Calculations on AlB2-type tantalum diboride [P6/mmm] with GGA-PBEsol yield a bulk modulus K of 320 GPa. Measurements on it find a bulk modulus of 336.3 GPa (AlB2-type hexagonal, powder, equation of state from high-pressure X-ray diffraction). Calculations on AsKZn [P6₃/mmc] with PET-OMAD-S (machine-learned potential) yield a bulk modulus K of 36 GPa. Calculations on ordered Sn₀.₂₅Si₀.₇₅ [P3m1] with GGA-PBEsol yield a bulk modulus K of 74 GPa. Calculations on hexagonal lanthanum bromide with GGA-PBE yield a bulk modulus K of 26 GPa.